We ran HSE06 hybrid DFT on B3CrMn2O9 (space group C2/c) and found that its calculated energy band gap is 2.2 eV.
We ran r2SCAN meta-GGA on BiFeRu2 (space group Fm-3m) and found that its maximum local magnetic moment is 3.42 μ_B, its μ_0M_s is 0.89 T, its magnitude of the spin polarisation P at the Fermi energy is 18 % and its E(lowest non-FM order) − E(FM) is 143 meV per magnetic atom.
We ran DFT-LDA on a neutral missing copper atom (VCu) in Au3CuTi4 (space group Pmm2) and found that its net magnetic moment of the vacancy supercell relative to the pristine supercell is 0.00 μ_B.
We ran r2SCAN meta-GGA on MgMn8Al5S (space group I4/mmm) and found that its bulk elastic modulus is 87 GPa.
We ran r2SCAN meta-GGA on CsCl-type IrTm (remark: 4f moments left out; the magnetic order is undecided) and found that its maximum local magnetic moment is 0.17 μ_B, its μ_0M_s is 0.00 T, its magnitude of the spin polarisation P at the Fermi energy is 0.00 % and its E(lowest non-FM order) − E(FM) is -3 meV per magnetic atom.
When iron(III) sulfate fluoride (space group P4/n) is calculated with r2SCAN meta-GGA, the bulk elastic modulus is 77 GPa.
When a Ca6O8Ti(211) slab (space group Fm-3m) is calculated with r2SCAN meta-GGA (remark: on (211), C next to Ca, H to Ca and O), the kinetic barrier to dissociative adsorption of CH4 gas with the r2SCAN meta-GGA is 0.05 eV, the Ea(CH4* dissociation, r2SCAN) is 0.32 eV and the r²SCAN transition state energy for dissociative chemisorption of CH4 is 0.05 eV.
When CaSeSnTe (space group P4/mmm) is calculated with HSE06 hybrid DFT, the calculated minimum direct band gap is 0.17 eV and the bandgap calculated with spin–orbit coupling (SOC) is 0.06 eV.
When Be4F16HgMg3 (space group P-4) is calculated with r2SCAN meta-GGA, the ΔHf is -3.3 eV per atom.
We ran r²SCAN+U on BaSnF4 (space group P4/nmm) and found that its calculated energy band gap is 4.0 eV.
We ran r²SCAN+rVV10 on Ba2Ga (space group Pnma) and found that its ΔHf is -0.3 eV per atom.
When LaPd3Si (space group P4mm) is calculated with r2SCAN meta-GGA, the bulk elastic modulus is 122 GPa.
When a substitutional tellurium impurity at the iodine site (TeI) in CuI3Li2 (space group Cmc2_1) is calculated with the study of a defect (r²SCAN, against HSE06's band edges), the defect formation energy at mid-gap under the most favorable growth conditions is 0.70 eV.
When a CuIn5Rh4(121) slab (space group P4/m) is calculated with r²SCAN+rVV10, the surface energy per unit area is 1.3 J/m2.
When P3RbSi2 (space group C2/c) is calculated with r2SCAN meta-GGA, the ρ is 2.76 g/cc, the energy relative to the most stable decomposition products is -84 meV per atom and the cohesive energy is 3.82 eV per atom.
When type-VIII clathrate elemental silicon is calculated with r2SCAN meta-GGA, the cell volume per atom is 22 Å3/atom. When Si (Fd-3m) is measured, the volume is 20.02 Å³/atom (diffraction).
We ran r²SCAN+rVV10, against HSE06's band edges on interstitial H in HgBe7Te8 (space group C2) and found that its min(ET − EV, EC − ET) for the deepest defect level is 0.79 eV, its depth of the donor charge transition level from the CBM is 1.72 eV, its acceptor energy level EA measured from the top of the valence band is 0.79 eV and its formation energy of H_i⁺ at the VBM is 1.36 eV.
When F2Ga7InO11 (space group C2/m) is calculated with r²SCAN+rVV10, the magnetic moment is 0.0 Bohr magnetons per atom.
We ran r2SCAN meta-GGA on GaLuO3 (space group R3c) and found that its ΔHf is -2.9 eV per atom.
When Al7Cr7NaO48Sb8Te (space group Cmm2) is calculated with r²SCAN+U, the ΔHf is -2.2 eV per atom.
We ran DFT (PBEsol) on C54 TiGe2 (space group Fddd) and found that its rigidity modulus is 94 GPa and its Young modulus is 225 GPa.
When a CuGeSbTe(103) slab (space group P-42_1m) is calculated with r²SCAN+rVV10, the workfunction is 4.9 eV.
We ran band alignment (HSE06, as a correction to r²SCAN+rVV10) on an ilmenite-type zinc metagermanate(0001) slab (against: InP) and found that its conduction-band discontinuity with respect to InP (HSE06 hybrid functional, lowest-energy surface) is 1.07 eV, its HSE06 valence band offset (hole barrier) from InP at the most stable surface is 1.94 eV and its lower of the HSE06 electron and hole injection barriers from InP is 1.07 eV.
We ran r2SCAN meta-GGA on Ba2Gd5Sb3Te4 (space group R-3m) and found that its ΔHf is -1.6 eV per atom.